{"compound": "Sc2InYN4", "space_group": "R-3m", "method": "PBEsol", "mean atomic volume [Å³ per atom]": 12.3}
{"compound": "Zn4InGaO7", "space_group": "P6_3/mmc", "system": "(0001)-plane biaxial strain: +2.4%", "method": "PBEsol", "strain energy [meV per atom]": 10.39, "average in-plane stress (tensile positive) [GPa]": 5.672}
{"compound": "ScInGaN3", "space_group": "P3m1", "system": "-0.75% [0001] uniaxial strain", "method": "r²SCAN", "strain energy [meV per atom]": 0.818, "uniaxial stress σ (positive in tension) [GPa]": -2.901}
{"compound": "YTiN2", "space_group": "R-3m", "system": "using the YHfN2 cell parameters", "method": "optB88-vdW", "density of states within about 0.2 eV of the Fermi energy [states/eV per atom]": 0.407, "average v_F [10⁵ m/s]": 4.772}
{"compound": "KNaZn2P2", "space_group": "P-3m1", "method": "PBEsol", "lowest zone-centre optic mode frequency (negative when imaginary) [cm^-1]": 62.51}
{"compound": "ordered Nb2Te0.5S0.5", "space_group": "Imma", "method": "HSE06+D3(BJ)", "computed bandgap [eV]": 0.00}
{"compound": "BaPdP", "space_group": "P6_3/mmc", "system": "using the BaCuP cell parameters", "method": "WC", "density of states within about 0.2 eV of the Fermi energy [states/eV per atom]": 0.685}
{"compound": "MgTl2SiSe4", "space_group": "I-42m", "system": "(001)-plane biaxial strain: -1%", "method": "r²SCAN", "strain energy [meV per atom]": 0.993, "average in-plane stress (tensile positive) [GPa]": -0.610}
{"compound": "MgGa2", "space_group": "Fd-3m", "method": "MS-B86bl", "mean atomic volume [Å³ per atom]": 19.3, "lab value": "MgGa2 (P63/mmc): volume = 19.01 Å³/atom (diffraction)"}
{"compound": "SnGeSeTe", "space_group": "Pmn2_1", "method": "optB86b-vdW", "hole conductivity effective mass (directional harmonic mean) [mₑ]": 0.260}
{"compound": "TiCuAl2", "space_group": "I-4m2", "method": "GAM", "remark": "without LO-TO splitting", "highest-frequency Γ mode without LO–TO splitting [cm^-1]": 378}
{"compound": "Ba3In2WO9", "space_group": "P-3m1", "method": "PBEsol", "computed minimum direct band gap [eV]": 2.551}
{"compound": "Ta2Fe3Mn", "space_group": "R-3m", "method": "MACE-MPA-0 (machine-learned potential)", "VRH shear modulus G [GPa]": 59.54, "Hill-averaged Young's modulus [GPa]": 162.9, "elastic stiffness constant C11 [GPa]": 314.5, "elastic stiffness constant C12 [GPa]": 183.5, "elastic stiffness constant C13 [GPa]": 149.1, "elastic stiffness constant C33 [GPa]": 268.9}
{"compound": "WP4", "space_group": "C2/m", "method": "PBEsol", "lowest zone-centre optic mode frequency (negative when imaginary) [cm^-1]": 177.8}
{"compound": "wolframite-type MgMoO4", "space_group": "P2/c", "method": "r2SCAN+rVV10", "shortest Mo–X distance (X any atom) [Å]": 1.776}
{"compound": "Y2AlN3", "space_group": "Immm", "system": "(010)-plane biaxial strain: +0.8%", "method": "r2SCAN+D3(BJ)-ATM", "mean atomic volume [Å³ per atom]": 12.8}
{"compound": "HfLi", "space_group": "P4/nmm", "method": "AM05", "remark": "doubtful", "average v_F [10⁵ m/s]": 3.582}
{"compound": "CuSiS3", "space_group": "C2/m", "method": "r2SCAN+rVV10", "lowest zone-centre optic mode frequency (negative when imaginary) [cm^-1]": 60.53}
{"compound": "Ca2NH", "space_group": "R-3m", "method": "G0W0+BSE", "lowest direct exciton binding energy [eV]": 0.421, "optical gap (lowest bright exciton) [eV]": 2.962, "refractive index at 589 nm including excitonic effects": 2.427}
{"compound": "NaKHgTe", "space_group": "F-43m", "method": "PBEsol", "lowest zone-centre optic mode frequency (negative when imaginary) [cm^-1]": 44.95, "mean electronic dielectric constant ε_∞": 8.345, "long-wavelength index of refraction (isotropic average)": 2.889, "Δn (n_e − n_o)": 0.000}
{"compound": "Ca2RuIrGaSi", "space_group": "Pmm2", "method": "PBEsol", "density of states within about 0.4 eV of the Fermi energy [states/eV per atom]": 0.397, "highest Gamma-point phonon wavenumber of the calculated cell [cm^-1]": 385.4, "mixing energy relative to Ca2Ir2GaSi and Ca2Ru2GaSi in the P4mm structure [meV per atom]": -23.45}
{"compound": "RbRuO3", "space_group": "R-3m", "method": "TPSS", "density of states within about 0.4 eV of the Fermi energy [states/eV per atom]": 0.365}
{"compound": "LaHfSbO6", "space_group": "P312", "method": "PBEsol", "bulk elastic modulus [GPa]": 136}
{"compound": "V2In", "space_group": "I4/mmm", "method": "HSEsol", "density of states within about 0.2 eV of the Fermi energy [states/eV per atom]": 0.438, "average v_F [10⁵ m/s]": 5.504}